| Compound | Space group | System | measured | Method | Remark | Result |
|---|---|---|---|---|---|---|
| (001) Ti₂CrN₃ surface | Immm, no. 71 | 8.8 Å slab | - | PBEsol | - | density of electronic states g(E) within roughly 0.2 eV on either side of the Fermi level 0.412 states/eV per atom; DOS spin polarization near EF 6.54 %; maximum spin magnetic moment on a single atom 2.098 μB |
| CrF3 | R-3c | Zn substituting for Cr, 1 in 8 | - | r²SCAN | - | lattice parameter along the a axis 4.897 Å; lattice parameter c 13.31 Å; average of the 6 shortest interatomic distances from the doping site 1.998 Å; ΔV_atom/V_atom 0.192 % |
| chlorargyrite (silver chloride) | - | (001) facet, 5.4 Å slab | AgCl (Fm-3m): electron affinity 3 eV | r²SCAN | - | E_vac − E_CBM 4.14 eV |
| cubic potassium hexafluorosilicate | Fm3̄m, no. 225 | - | optical gap 9.6 eV (powder, 7.3 K, exciton peak in synchrotron VUV luminescence excitation spectrum) | HSE06@PBE | - | calculated band gap 9.44 eV |
| Li2TaNbO6 | R-3 | (11-20) surface, 10.4 Å film | - | PBE | doubtful: the cells may differ in a second way, such as a distortion that only some of them made, so their differences needn't come from the stated change | mean NN distance 1.904 Å; slab thickness d between the centres of the outermost atoms 10.16 Å; shortest interatomic distance d_min 1.775 Å |
| sodium bismuth titanate | R3, no. 146 | neutral bismuth-on-titanium antisite defect (BiTi) (6-fold site), 40-atom supercell, referenced to the pure elements | - | MACE-MPA-0 (machine-learned potential) | - | defect formation enthalpy ΔHf 7.08 eV |
| WTa2 | Fmmm | (010) surface, 11.5 Å film | - | PBEsol | - | mean NN distance 2.739 Å; slab thickness d between the centres of the outermost atoms 9.202 Å; shortest interatomic distance d_min 2.715 Å |
| ZrTiGeSi3 | C2 | - | - | r²SCAN | - | lattice parameter along the a axis 4.997 Å; lattice parameter b 8.583 Å; lattice parameter c 5.072 Å; ρ_calc 5.191 g/cm3; mean NN distance 2.618 Å; mean interatomic distance between zirconium and its 10 nearest neighbouring atoms 2.788 Å |
| L12 Pd3Fe | Pm-3m | (111) surface, 4.5 Å film | - | PBE | - | magnetic moment per atom 1.05 μ_B/atom |
| (112̄0) ScAlN₂ surface | P3m1, no. 156 | 8.3 Å slab | - | LDA | - | ionisation energy 4.54 eV |
| FeI2 | P-3m1 | sheet, 4 layers | - | rev-vdW-DF2 | - | mean NN distance 2.803 Å; z_max − z_min of the atomic positions 23.43 Å; average interlayer distance d 6.727 Å |
| YSc4N5 | R-3m | O substituting for N (site 1 of 3), 1 in 15 | - | SevenNet-l3i5 (machine-learned potential) | - | energy of substitution -3.20 eV |
| PbSnBr₄ | C2/m, no. 12 | - | - | WC | - | me* 0.43 mₑ |
| CsRb₄Ca₂As₃ | I4/mmm, no. 139 | - | - | PBE | doubtful | modulus of rigidity (Hill average) 10.91 GPa; Hill Young's modulus EH 27.25 GPa; second-order elastic constant C11 34.58 GPa; second-order elastic constant C12 15.87 GPa; second-order elastic constant C13 8.06 GPa; second-order elastic constant C33 31.23 GPa |
| NiPS₄ | C2/m, no. 12 | 2D sheet, 2 monolayers | - | r²SCAN+rVV10 | - | WF 5.87 eV |
| NbSeTe | P6₃mc, no. 186 | 2D sheet, 3 monolayers | - | PBE+D3(BJ) | - | cleavage energy Ecl 0.64 J/m2 |
| AgAuO | Cmme, no. 67 | neutral missing oxygen atom (VO), 24-atom supercell, referenced to the pure elements | - | PBE | doubtful: it includes the strain energy of another functional's geometry | defect formation enthalpy ΔHf -0.08 eV |
| Si₅C₃ | P4̄3m, no. 215 | neutral missing carbon atom (VC), C-rich environment, 32 atoms per supercell | - | PBEsol | - | defect formation enthalpy ΔHf -0.69 eV |
| NbSiAs | P4/nmm, no. 129 | niobium-site tantalum (TaNb), 1/8 substitution | - | r²SCAN | - | density of electronic states g(E) within roughly 0.4 eV on either side of the Fermi level 0.223 states/eV per atom |
| LaNiBP | P4/nmm, no. 129 | - | - | PBEsol | - | density of electronic states g(E) within roughly 0.2 eV on either side of the Fermi level 0.346 states/eV per atom; modulus of rigidity (Hill average) 49.43 GPa; Hill Young's modulus EH 129.8 GPa; second-order elastic constant C11 210.4 GPa; second-order elastic constant C12 98.32 GPa; second-order elastic constant C13 49.86 GPa |
| CuPt-ordered InGaP2 | R3m | (11-20) surface, 6.0 Å film | - | PBE+D3(BJ) | - | ionisation energy 5.24 eV |
| Si₁₂C₁₀SnGe | Amm2, no. 38 | - | - | PBEsol | - | volume per atom 11.8 A^3/atom |
| VPtNi | Pmmm, no. 47 | - | - | MACE-MPA-0 (machine-learned potential) | - | formation enthalpy -0.39 eV atom⁻¹ |
| (112̄0) BeZnSe₂ surface | P3m1, no. 156 | 7.7 Å slab | - | PBE | - | γ_surf 0.24 J/m2 |
| Ge₃SiO₈ | P2/m, no. 10 | - | - | optB88-vdW | doubtful: it includes the strain energy of another functional's geometry | formation enthalpy -1.90 eV atom⁻¹ |
| Y₂CaSe₄ | Fd3̄m, no. 227 | - | - | MACE-MPA-0+D3(BJ) (machine-learned potential) | - | formation enthalpy -1.90 eV atom⁻¹ |
| CaMg₃H₈ | Immm, no. 71 | magnesium-site gallium (GaMg) (site 1 of 2), 1/6 substitution | - | PBEsol | doubtful: it relaxed to a cell whose proportions differ from the given one's by over 8% | energy of substitution 2.07 eV |
| WCrN₂ | R3, no. 146 | - | - | r²SCAN | - | volume per atom 9.1 A^3/atom |
| WGeSi | Cmmm | (010) surface, 12.0 Å film | - | PBEsol | - | mean NN distance 2.585 Å; slab thickness d between the centres of the outermost atoms 11.24 Å; shortest interatomic distance d_min 2.425 Å |
| D019 trititanium aluminide | - | neutral missing aluminum atom (VAl), Al-rich environment, 24 atoms per supercell | - | PET-OMat-S (machine-learned potential) | - | defect formation enthalpy ΔHf 3.25 eV |
| Mg3SSeTe | P3m1 | (11-20) surface, 8.6 Å film | - | PBEsol | - | E_vac − E_CBM 3.59 eV |
| GeSSe | - | 2D sheet | - | PBEsol | doubtful | WF 5.90 eV |